DFT results

SbNbO4 (Cmc2_1, #36), ε_biax = +0.8% in the (001) plane by HSEsol -> calculated smallest direct gap 3.528 eV; vs measured: unstrained SbNbO4 (Pna21): band gap = 3.12 eV (powder)
ordered Mg0.5Cd0.5Se (P-4m2, #115), (001) biaxial strain, ε_∥ = -3.6%, ε_⊥ = 0 by HSEsol -> calculated smallest direct gap 2.538 eV
ordered AlP0.5As0.25Sb0.25 (P3m1, #156), constrained to the Ga4P2AsSb lattice by M06-2X -> calculated smallest direct gap 3.187 eV
Hg3Zn3S5Se (P3m1) by LDA (remark: doubtful: the gap is so narrow that the bands may be crossed or inverted) -> calculated smallest direct gap 0.116 eV
CsLi2TeCl (I4mm, #107) by PBEsol -> calculated smallest direct gap 2.583 eV
θ-Al2O3, at p = 3 GPa by HSE06 -> calculated smallest direct gap 7.035 eV; vs measured: Al2O3 (corundum (alpha), R-3c) at ambient pressure: optical gap = 8.8 eV (300 K, optical spectroscopy)
ordered Sc0.6In0.4N (C2/m, #12) by HISS -> calculated smallest direct gap 3.240 eV
Ge3Si7 (Imm2), -0.5% uniaxial strain along [010] by PBEsol -> calculated smallest direct gap 0.306 eV
ordered In0.5Ga0.25Al0.25P0.75Sb0.25 (Cm, #8) by HSE06 -> calculated smallest direct gap 0.922 eV
ordered Ga0.2In0.8As0.6P0.4 (R3m, #160), at p = 2 GPa by HSE06 -> calculated smallest direct gap 0.671 eV
ordered Cd0.75Zn0.25S0.25Te0.75 (R3m, #160), ε_biax = -3% in the (11-20) plane by PBEsol -> calculated smallest direct gap 0.244 eV
ordered Si0.5Sn0.25Ge0.25 (Cc, #9), ε_[001] = -1%, uniaxial by LDA -> calculated smallest direct gap 0.474 eV
Bi2Ti4O11 (C2/m, #12), +1% strain along the [010] axis, no transverse cell relaxation by HSE06 -> calculated smallest direct gap 3.997 eV, E_strained − E_unstrained 1.277 meV per atom, applied uniaxial stress (σ > 0 for tension) 3.329 GPa
Rb2CaMgAs2 (P-4m2, #115), constrained to the K2CaMgAs2 lattice by HSE06 -> calculated smallest direct gap 2.152 eV
Pb4SnS4Se (R-3m), +2% biaxial strain in the (0001) plane, other dimensions held by HISS -> calculated smallest direct gap 0.864 eV, E_strained − E_unstrained 8.459 meV per atom, average in-plane normal stress (+ tensile, − compressive) 2.464 GPa
K3In2Br5 (I4/mmm, #139), sheared by +3.38% between the [110] and [001] axes by r2SCAN+SOC -> calculated smallest direct gap 2.031 eV